Crystal & Space group & Method & Average volume per atom [A^3/atom] & observed \\
\hline
MgFeO2 & P4/mmm, no. 123 & mBEEF & 9.6 & - \\
InCo3N & Pm-3m & MACE-MPA-0 (machine-learned potential) & 11.3 & - \\
FeNi2 & I4_1/amd, no. 141 & EAM (force field) & 10.4 & - \\
RaCd2P2 & P-3m1, no. 164 & hybrid DFT (HSE06) & 26.7 & - \\
copper monosulfide & F-43m, no. 216 & DFT (r2SCAN) & 17.2 & CuS (P63/mmc): volume = 17.01 Å³/atom (diffraction) \\
Hf3N2 & R-3c & SevenNet-l3i5 (machine-learned potential) & 14.0 & - \\
LaFePtB2 & F222, no. 22 & DFT (LDA) & 14.0 & - \\
Bi6Se4S2Te3 & Cm & rev-vdW-DF2 & 30.2 & - \\
Cu3Se2Cl2 & I213 & DFT (r2SCAN) & 22.1 & - \\
RbAu2PSe4 & I222, no. 23 & DFT (PBEsol) & 27.9 & - \\
RbLiGeF6 & P312 & SevenNet-l3i5 (machine-learned potential) & 16.2 & - \\
Ge4Zn2O4Br3Cl & P1, no. 1 & r²SCAN+rVV10 & 18.4 & - \\
ScSbO4 & P2_1/c, no. 14 & DFT (r2SCAN) & 11.8 & - \\
BaSrCd2Sb2Br2 & P2/m & DFT (PBEsol) & 32.6 & - \\
TaNb5W4Mo2 & I4mm & DFT (PBEsol) & 16.4 & - \\
AgGa2AsS2 & F222, no. 22 & WC & 22.1 & - \\